crystal  symmetry  functional  mean atomic volume [Å3/atom]  experiment
RbLiCrO4  P31c  r²SCAN+rVV10  16  RbLiCrO4 (P63): volume = 16.89 Å³/atom (diffraction)
NbLiS₂  R3m  DFT (r2SCAN)  16  NbLiS2 (P63/mmc): volume = 15.49 Å³/atom (diffraction)
FeLi₃O₄  Cmmm  r²SCAN+U  8  -
Pb2TeO5  C2/c  DFT (r2SCAN)  15  volume = 14.66 Å³/atom (diffraction)